crystal  symmetry  system  functional  remark  result  lab value
Sr2WTeO8  I-4  -  DFT-PBE  -  electron effective mass 1.00 m_e  -
anti-Ruddlesden-Popper Ca4Sb2O  -  -  DFT (LDA)  -  volume 24.1 Å³/atom  volume = 25.53 Å³/atom (diffraction)
CuSnO2  I4mm  -  LDA (VWN)  doubtful  magnetic moment 0.00 μB/atom  -
ZrTiO4 (zirconium titanate)  I-4m2  biaxial ε_∥ = +1%, (001) plane  PBEsol+D3(BJ)-ATM  without LO-TO splitting  highest zone-center phonon 645 cm-1  unstrained ZrTiO4 (zirconium titanate, Zr/Ti disordered, Pbcn): highest zone-centre phonon = 790 cm⁻¹ (powder, Raman spectroscopy)
InAlSb2  P3m1  -0.75% uniaxial strain along [11-20]  DFT-PBEsol  -  lowest optical phonon at the zone centre (negative if imaginary) 35.09 cm⁻¹  -
SiGe  R3m  -  DFT-PBE  -  lattice constant a 3.961 Å; lattice constant c 67.91 Å; density 3.806 g/cm³; mean distance to the nearest neighbour 2.413 Å; shortest distance from Si to another atom 2.366 Å  -
Y2GeSiO7  Cm  -  DFT-PBE  -  electron effective mass 0.48 m_e  -
Ti2SnO6  C2  biaxial ε_∥ = +1%, (001) plane  DFT-r2SCAN  -  energy relative to the unstrained cell -0.127 meV/atom; mean in-plane stress, positive in tension 0.263 GPa  -
In3Ga4AlN8  Pm  -  PET-OMat-S (machine-learned potential)  -  bulk modulus 147 GPa  -
PdNi3GeSi3  Pm  -  PET-OMat-S (machine-learned potential)  -  lowest optical phonon at the zone centre (negative if imaginary) 114.3 cm⁻¹  -
CdZnSSe  Pmm2  +0.8% uniaxial strain along [001]  PBEsol+SOC  -  computed smallest direct gap 0.684 eV  Cd0.5Zn0.5S0.5Se0.5 (wurtzite, P63mc): band gap = 2.43 eV (film, 300 K, optical transmission)
rock-salt tin telluride  Fm-3m  -  DFT-PBEsol  -  lattice constant a 6.286 Å; density 6.586 g/cm³; mean distance to the nearest neighbour 3.143 Å; shortest distance from Te to its first shell of neighbours 3.143 Å; longest distance from Te to its first shell of neighbours 3.143 Å  a = 6.313 Å (fcc, 298 K), density = 6.445 g/cm³ (cubic, 298 K)
Au3Ag5  Pm  +2% strain along [100], no Poisson relaxation  DFT-PBEsol  -  density of states within about 0.2 eV of the Fermi level 0.287 states/eV per atom; energy relative to the unstrained cell 3.514 meV/atom; uniaxial stress, positive in tension 3.275 GPa  -
epsilon-titanium hydride  -  biaxial ε_∥ = -1.6%, (001) plane  PET-OMAD-S (machine-learned potential)  -  energy relative to the unstrained cell -0.109 meV/atom; mean in-plane stress, positive in tension 0.185 GPa  -
Au2GaSn2Sb  P-4m2  -  MACE-MPA-0 (machine-learned potential)  -  formation energy -0.12 eV/atom  -
Sn2CGe  R3m  -  DFT-r2SCAN  -  formation energy 0.65 eV/atom  -
hcp zirconium  -  biaxial ε_∥ = +3%, (10-10) plane  DFT-r2SCAN  -  lowest optical phonon at the zone centre (negative if imaginary) 84.12 cm⁻¹  -
B2 AgCd  -  -  DFT-PBE  -  elastic constant C44 45.67 GPa; Poisson's ratio (Hill average) 0.396  -
beta-silicon nitride  P6_3/m  biaxial ε_∥ = +2%, (10-10) plane  DFT-PBE  -  electron effective mass 0.50 m_e  Si3N4 (amorphous): electron mass = 0.5 m_e (film, approximate value)
SnGe3S2Se2  Imm2  -  MACE-MPA-0 (machine-learned potential)  -  volume 25.4 Å³/atom  -
rutile MgF2  P42/mnm  -  MACE-MPA-0 (machine-learned potential)  -  volume 11.4 Å³/atom  volume = 10.73 Å³/atom (diffraction)
Ti6SeS5  P-6m2  biaxial ε_∥ = +1.5%, (0001) plane  r²SCAN+rVV10  -  density of states within about 0.4 eV of the Fermi level 0.611 states/eV per atom  -
NbSSe  -  freestanding sheet, biaxially strained in plane by +3%  DFT-PBEsol  doubtful  work function 5.81 eV  -
KLaSn2O6  P4/mmm  -1.5% uniaxial strain along [001]  DFT-PBEsol  -  mean transverse strain 0.380 %  -
Cu2Cd3P10  R3m  -0.5% [1-100] uniaxial strain  DFT-PBE  doubtful  hole mass (harmonic mean over directions) 0.469 m_e  -
MgTiS3  P4mm  -  rev-vdW-DF2  doubtful  electron effective mass 0.53 m_e  -
CdGa2S4 (cadmium thiogallate)  Fd-3m  -  DFT (LDA)  -  lowest optical phonon at the zone centre (negative if imaginary) 70.74 cm⁻¹  -
CdZnO2  Cm  Cm-type order, 44% pairs of dissimilar atoms  DFT-PBEsol  -  volume 13.9 Å³/atom  -
TaTiV2O8  Cm  -  DFT-PBE  -  largest spin moment on one atom 1.335 μB  -
Sc5InN6  C2/m  biaxial ε_∥ = +0.8%, (001) plane  MACE-MPA-0+D3(BJ) (machine-learned potential)  -  energy relative to the unstrained cell 1.940 meV/atom; mean in-plane stress, positive in tension 3.348 GPa  -
Rb2Ge2Cl3Br3  P-4m2  -  DFT-PBE  -  electron effective mass 0.10 m_e  -
Ge2SSe  R-3m  -  DFT-PBE  -  density 4.980 g/cm³; mean distance to the nearest neighbour 2.756 Å; lattice constant a 3.925 Å; lattice constant c 19.22 Å; mean distance from the Ge site to its 6 nearest neighbours 2.775 Å  -